vacancy-ordered double perovskite Cs2ZrBr6; r²SCAN; density 4.182 g/cm³; mean distance to the nearest neighbour 2.917 Å; lattice constant a 10.99 Å; mean distance from the Cs site to its 12 nearest neighbours 3.888 Å; vs experiment: a = 10.91 Å (K2PtCl6 type)
InGaAl3As5 (space group Imm2); r²SCAN; density 4.450 g/cm³; mean distance to the nearest neighbour 2.478 Å; lattice constant a 4.072 Å; lattice constant b 4.072 Å; lattice constant c 28.81 Å; mean distance from the As site to its 4 nearest neighbours 2.495 Å
AuAlSe2 (space group I-42d); r²SCAN; density 6.547 g/cm³; mean distance to the nearest neighbour 2.458 Å; lattice constant a 5.897 Å; lattice constant c 11.14 Å; mean distance from Au to its 4 nearest neighbours 2.619 Å
Ti3Ru3IrRh2Al3 (space group Imm2); r²SCAN; density 9.247 g/cm³; mean distance to the nearest neighbour 2.618 Å; lattice constant a 4.279 Å; lattice constant b 12.84 Å; lattice constant c 6.052 Å; mean distance from Rh to its 8 nearest neighbours 2.620 Å
ZrNb2Pd3Zn6 (space group Imm2); r²SCAN; density 8.880 g/cm³; mean distance to the nearest neighbour 2.686 Å; lattice constant a 4.439 Å; lattice constant b 13.31 Å; lattice constant c 6.257 Å; mean distance from the Nb site to its 8 nearest neighbours 2.688 Å
InGa3Al4Sb8 (space group R3m); GGA-PBEsol; density 4.931 g/cm³; mean distance to the nearest neighbour 2.664 Å; lattice constant a 4.376 Å; lattice constant c 85.64 Å; mean distance from the Sb site to its 4 nearest neighbours 2.679 Å
Zr2HfIn3 (space group P4/mmm); r²SCAN; density 8.983 g/cm³; mean distance to the nearest neighbour 3.125 Å; lattice constant a 3.132 Å; lattice constant c 13.29 Å; mean distance from the Zr site to its 12 nearest neighbours 3.137 Å
Ba2SeH2 (space group Fmmm); r²SCAN; density 4.852 g/cm³; mean distance to the nearest neighbour 2.812 Å; mean distance from Se to its 20 nearest neighbours 3.856 Å
LiMoOsAl (space group F-43m), +1.2% biaxial strain in the (001) plane; r²SCAN; density 9.546 g/cm³; mean distance to the nearest neighbour 2.625 Å; shortest distance from Li to its first shell of neighbours 2.625 Å; longest distance from Li to its first shell of neighbours 2.625 Å; strain normal to the (001) plane -1.249 %
Na3Pd (space group I4/mmm); r²SCAN; density 3.193 g/cm³; mean distance to the nearest neighbour 3.094 Å; lattice constant a 5.053 Å; lattice constant c 7.144 Å; mean distance from the Na site to its 12 nearest neighbours 3.254 Å
SrC2-II; HSE; density 3.210 g/cm³; mean distance to the nearest neighbour 1.749 Å; lattice constant a 7.047 Å; lattice constant b 4.468 Å; lattice constant c 7.683 Å; β of the conventional cell 107.3 °; vs experiment: a = 7.045, b = 4.468, c = 7.684 Å (powder X-ray diffraction, on the paper's own axes); SrC2 (I4/mmm): density 3.26 g/cm³ (X-ray density)
In3Sn (space group Pmmn); GGA-PBEsol; density 7.395 g/cm³; mean distance to the nearest neighbour 3.230 Å; lattice constant a 5.469 Å; lattice constant b 6.943 Å; lattice constant c 5.478 Å; mean distance from the In site to its 12 nearest neighbours 3.356 Å